Task: estimate the DFT-HSE06 result for the Ti interstitial in Si (charge +1, spin 3/2, about Td symmetry, nucleus: Si with 4 Si at 2.35 to 2.36 Å, 5.95 Å from the atom with the most spin, mean of 12 alike) (remark: the isotropic part lacks core polarization).
Answer: A_iso(²⁹Si) -2.35 MHz and axial spin-dipolar term b of the ²⁹Si A-tensor (A∥ = a_iso + 2b) -0.17 MHz

Q: What does ωB97M(2)//PBE0-D3(BJ) give for the gas-phase reaction PH2(NHtBu) → PH + tBuNH2 (remark: not checked against measurements)?
A: The molar enthalpy of reaction, Δ_rH_m, at 298 K is 206.3 kJ mol⁻¹.

Q: What does LC-ωPBE-D3(BJ)/SMD//B3LYP-D4 give for the aqueous reaction in which a water molecule, assisted by HF, cleaves the Si-F bond of SiH3-F (plus 3 explicit H2O, etchant conc. 1 M, proceeding associatively) (remark: this method missed its lab check; no saddle was found, so a constrained structure stands in for it)?
A: The ΔG_TS1 relative to the sum of the isolated reactants (Si–O bond making, T = 25 °C) is 27.6 kJ mol⁻¹.

Task: estimate the optB88-vdW//rev-vdW-DF2 result for CH3O adsorbed on Si-terminated tetragonal MoSi2(112) (1.24 nm² surface supercell) (remark: not checked against measurements).
Answer: Ē_f per adsorbate (θ = 0.8 nm⁻², zero of energy: CH4(g), H2O(g), H2(g)) -0.44 eV, Ē_f per adsorbate (θ = 2.4 nm⁻², zero of energy: CH4(g), H2O(g), H2(g)) -0.41 eV and Ē_f per adsorbate (θ = 4.8 nm⁻², zero of energy: CH4(g), H2O(g), H2(g)) -0.39 eV

Q: What does ωB97M-V on a saddle from the learned potential OrbMol-v2 give for the formation of Zr(SiClF2)Cl3 from ZrCl4 and SiF2 via gas-phase insertion (remark: not checked against measurements; DFT didn't confirm this saddle)?
A: The electronic energy of the transition state for step 2 of 2 on the singlet pathway relative to the separated reactants is -24.8 kJ mol⁻¹.

Q: What does DFT-r2SCAN give for a threefold-coordinated C atom (Si_3≡C•) near the interface of SiO2 on polar 4H-SiC faces (0.8 Å into the 4H-SiC from interface 2, the C face, (000-1), of 4H-SiC against SiO2, total charge 0, reaction: C• + H2 → C-H + H) (remark: one path at one site in one model; the products have a lower arrangement; the same calculation in HSE06 missed its lab check)?
A: The ΔEFS vs. DB⁰ + H2(g) is 0.52 eV.

Q: What does B2GP-PLYP-D3(BJ)//ωB97X-D3(BJ) give for the gas-phase dissociative ionization e⁻ + Al(CF3)Cl2 → AlCl2⁺ + CF3 + 2 e⁻ (remark: not checked against measurements)?
A: The thermochemical onset at 0 K is 11.00 eV.

Q: What does DFT-HSE06 give for Ta2Be (I4/mcm) (remark: not checked against measurements)?
A: The ρλ along the a axis at constant λ is 15.5 ×10⁻¹⁶ Ω m², the resistivity–mean free path product for transport along c, constant-λ approximation is 10.3 ×10⁻¹⁶ Ω m² and the direction-averaged ρ₀λ product (constant mean free path approximation) is 13.3 ×10⁻¹⁶ Ω m².

Q: What does RPBE//rev-vdW-DF2 give for the reaction NHNH* → NHN* + H* on Ir(111) (remark: not checked against measurements)?
A: The reaction energy with each species adsorbed separately is -0.11 eV.

Task: estimate the RPBE//r²SCAN+rVV10 result for the reaction O-H* + YCp3 → O-Y(C5H5)2* + CpH (first ligand exchange) on hydroxylated α-cristobalite SiO2(101) with 4.9 single silanols per nm² (surface cell area 1.63 nm²) (remark: not checked against measurements).
Answer: precursor-state adsorption energy before reaction (negative = bound) 0.12 eV, energy change on going from the separated reactants to the separated products -0.08 eV, energy of the separated products relative to the separated reactants, at the best site found -0.34 eV, product-complex energy relative to the separated reactants (products adsorbed, not yet desorbed) -0.12 eV and ΔE_des of the gaseous product 0.04 eV

Q: What does r²SCAN with half a core hole give for an O atom (neighbours In at 2.08 Å (which has 5 O), In at 2.11 Å (5 O), In at 2.11 Å (6 O)) in amorphous indium gallium zinc oxide with an atomic ratio of In:Ga:Zn = 2:1:2 (defect-free quenched configuration #2, spectral broadening 1 eV, measured ZnO peak used as the energy calibration standard) (remark: such values missed their lab check; a learned potential made the glass)?
A: The O K-edge absorption onset at a cross section of 0.25 Mb is 531.13 eV, the spectral centroid Ec of the oxygen K-edge absorption in the range 528 to 548 eV is 538.38 eV, the energy position of peak 1 of 3 in the O K-edge X-ray absorption near-edge structure is 533.1 eV, the position of the 2nd of 3 oxygen K-edge absorption peaks is 537.1 eV and the energy position of peak 3 of 3 in the O K-edge absorption spectrum is 539.9 eV.

Q: What does DFT-r2SCAN give for P on the Si site in TaSi2 (P6_222) (remark: not checked against measurements)?
A: The E_f − E_f,min for P sites, Ta-rich limit bounded by zero native defect formation energy is 0.00 eV, the E_f − E_f,min for P sites, Si-rich limit bounded by zero native defect formation energy is 0.00 eV and the formation energy above that of the most favorable P site, for chemical potentials at the middle of their allowed range is 0.00 eV.

Task: estimate the transition-state theory on rev-vdW-DF2//r²SCAN+rVV10 result for (cyclopentadienyl)tris(dimethylamido)hafnium adsorbed on a full inhibitor layer of trichloro(propyl)silane (bound by Si(nPr)Cl3 → SiC3H7Cl2* + Cl*; 2.0 per nm²), less one molecule per cell, on bare Cu(111) (1.48 nm² cell, gas at 10 Pa) (remark: not checked against measurements; the inhibitors move aside, over an unknown barrier; with estimated vibrations).
Answer: log10 θ_mol,eq (fractional, non-reactive) at 250 °C -3.6

Task: estimate the rev-vdW-DF2 result for Mo(NH2)F5* → MoF5* + NH2* on the Mo/N-terminated β-Mo2N(001) surface.
Answer: Mo-N bond length in the transition state (breaking bond) 2.39 Å, ν_imag of the transition state (magnitude, slab frozen) 131 cm^-1, net adsorbate charge at the transition state from Bader analysis -1.60 e and zero-point vibrational energy correction to the forward reaction barrier -0.02 eV

Task: estimate the HSE06-D3(BJ)//r²SCAN+rVV10 result for the reaction [C6H5S]* + HfCp(NMe2)3 → NMe2* + [C6H5S]Hf(C5H5)(NMe2)2 (HfCp(NMe2)3 = (cyclopentadienyl)tris(dimethylamido)hafnium) at a full inhibitor layer of benzenethiol (bound by PhSH + OH* → C6H5S* + H2O; 4.2 per nm²), less one molecule per cell, on a-HfO2 with a surface OH coverage of 6.7 per nm² (1.19 nm² surface unit cell) (remark: not checked against measurements; from a constrained structure, not a true saddle; one patch of a glass that a learned potential made).
Answer: ETS − E(separated reactants) 0.71 eV and activation energy from the adsorbed state 1.67 eV

Q: What does DFT-PBEsol give for Y2CuGe6 (Amm2) (DFT-r2SCAN optimised structure, b0 < a0 < c0)?
A: The specific Sharvin conductance, (001) plane is 0.231 ×10¹⁵ S/m², the specific Sharvin conductance, (100) plane is 0.349 ×10¹⁵ S/m², the specific Sharvin conductance, (010) plane is 0.360 ×10¹⁵ S/m², the specific Sharvin conductance, (110) plane is 0.324 ×10¹⁵ S/m², the specific Sharvin conductance, (101) plane is 0.346 ×10¹⁵ S/m² and the specific Sharvin conductance, (011) plane is 0.356 ×10¹⁵ S/m².

Task: estimate the r²SCAN+rVV10//rev-vdW-DF2 result for Ni(EtCp)2 adsorbed on Ni(111) (remark: the same calculation in rev-vdW-DF2 missed its lab check).
Answer: adsorption energy E_ads (negative = bound) -1.93 eV and formation energy with Ni(s), CH4(g) and H2(g) as reference states 14.69 eV

Task: estimate the LAK on r²SCAN geometries result for an O atom (bonded to 2 In and 1 Ga; 3.72 Å from the defect) at an O vacancy holding one H (charge +1; as H on metal; the missing O was bonded to 2 In, 1 Ga and 1 Zn; nearest metals In at 2.0 Å, Zn at 2.1 Å, Ga at 2.2 Å, In at 2.8 Å and Zn at 3.2 Å) in non-crystalline InGaZnO4 (remark: such values missed their lab check; a learned potential made the glass).
Answer: electric quadrupole coupling constant C_Q of the O-17 nucleus 4.96 MHz

Task: estimate the DFT-r2SCAN result for filled skutterudite LaOs4P12.
Answer: unit cell dimension a 8.111 Å
Experimentally, it has a = 8.084 Å (powder).

Q: What does r²SCAN + Boltzmann transport with a constant relaxation time give for Na5Sn2 (R-3m) (r2SCAN-relaxed structure) (remark: this method missed its lab check on Hall coefficients for a constant mean free path; a component's sign depends on the scattering that is assumed)?
A: The initial slope dρ_H/dB of the ordinary Hall resistivity for B ∥ a at 295 K (negative if electron-like) is 15.0 ×10⁻¹⁰ m³/C, the RH (ordinary, B → 0, B ∥ c, T = 295 K, negative if electron-like) is 3.27 ×10⁻¹⁰ m³/C and the ordinary RH at 295 K (low-field limit, directional average, negative if electron-like) is 11.1 ×10⁻¹⁰ m³/C.

Q: What does transition-state theory on rev-vdW-DF2//r²SCAN+rVV10 give for the reaction SiMe3(OMe) → SiMe3* + OMe* (SiMe3(OMe) = methoxytrimethylsilane) on clean (100) surface of TiN (at a gas pressure of 10 Pa, in a 1.16 nm² simulation cell) (remark: this method missed its lab check on sticking probabilities; a higher saddle may lie on the way; no saddle was found; the path is probably at a poor site)?
A: The log10 of the forward rate per site in s⁻¹ at 250 °C, ignoring the reverse reaction is 2.8.

Q: What does DFT-HSE06 give for a substitutional O impurity in Ge (M_tot = 0 μ_B at q = 0, M_tot = 1 μ_B at q = -1) (remark: it has rearranged away from the named sites; such energies were too low in their lab check)?
A: The vertical transition energy for radiative electron capture, initial charge state 0 is 0.35 eV, the vertical absorption energy for exciting an electron from the defect at charge -1 to the conduction band is 0.57 eV, the vertical photoluminescence energy for hole capture at charge -1 is 0.22 eV and the vertical absorption energy for exciting a valence band electron to the defect at charge 0 is 0.44 eV.

Q: What does optB88-vdW on rev-vdW-DF2 geometries give for an ordered monolayer of the thiol C12H10S (R-SH → RS* + ½ H2, R = biphenyl-4-yl) on bare Pt(111) substrate (3.75 molecules/nm², 1 per cell) (remark: not checked against measurements; noisy by about 0.05 eV)?
A: The work function of the bare surface is 5.98 eV.

Task: estimate the PBE0-D3(BJ)//ωB97X-D3(BJ) result for the product complex of the gas-phase abstraction MoH2Cp2 + O → MoHCp2 + OH (triplet state) (remark: not checked against measurements).
Answer: enthalpy relative to the separated reactants at 298 K -347.4 kJ mol⁻¹